## ZrMn3Pd12 (space group P4/mmm)
r2SCAN meta-GGA results
average volume per atom: 15 Å³/atom

## RbCu4Se3 (space group P4/mmm)
r2SCAN meta-GGA results
average volume per atom: 20 Å³/atom

## Hf5O2N5 (space group C2/m)
r2SCAN meta-GGA results
average volume per atom: 12 Å³/atom

## Mn6GaGe (space group P-6m2)
r2SCAN meta-GGA results
average volume per atom: 14 Å³/atom

## Ta54B (space group P4/mmm), treated as non-magnetic
r2SCAN meta-GGA results
average volume per atom: 18 Å³/atom

## beta-As2Te3
r²SCAN+D4 results
average volume per atom: 29 Å³/atom
observed: As2Te3 (C2/m): volume = 28.45 Å³/atom (diffraction)

## SrMg5 (space group P63/mmc)
r2SCAN meta-GGA results
average volume per atom: 28 Å³/atom

## La3BiO2 (space group I4/mmm)
r²SCAN+rVV10 results
average volume per atom: 24 Å³/atom

## Er5Tl3 (space group I4/mcm)
r²SCAN+rVV10 results
average volume per atom: 27 Å³/atom

## MnCu5 (space group C2/m)
r2SCAN meta-GGA results
average volume per atom: 12 Å³/atom

## Ge2OsSi21O48 (space group P1)
r2SCAN meta-GGA results
average volume per atom: 13 Å³/atom

## Ni6O7 (space group P-1)
r2SCAN meta-GGA results
average volume per atom: 9 Å³/atom